LaTeCl (No. 129); PET-OMat-S (machine-learned potential); frequency of the lowest Γ-point optical mode (negative values denote imaginary frequencies) 56.80 1/cm
ZrSn3Se8 (No. 164), -1.5% biaxial strain in the (0001) plane; LDA; cell volume per atom 24 Å³ per atom
BiMnTe3 (No. 12); rev-vdW-DF2; volumetric mass density 7.177 g/cm³; mean NN distance 2.760 Å; cell parameter a 7.323 Å; cell length b 12.53 Å; lattice constant c 6.833 Å; β (conventional cell) 107.3 °
BiSbSeTe2 (No. 160); PBE+D3(BJ); frequency of the lowest Γ-point optical mode (negative values denote imaginary frequencies) 45.40 1/cm
CdSnO3 (No. 161); HSE06@PBE; calculated smallest direct gap 2.328 eV [experiment: CdSnO3 (Pnma): band gap = 3.0 eV (powder)]
ZnSiSb2 (R3m); SCAN; DOS within ~0.2 eV of E_F 0.206 states/eV per atom; avg. Fermi velocity v_F 4.614 10⁵ m/s
PdAu3Sn (No. 156), -2.25% biaxial strain in the (0001) plane; RPBE+SOC; DOS within ~0.2 eV of E_F 0.435 states/eV per atom
La2NiCdSb4 (No. 115); PET-OMat-S (machine-learned potential); enthalpy of formation -0.7 eV per atom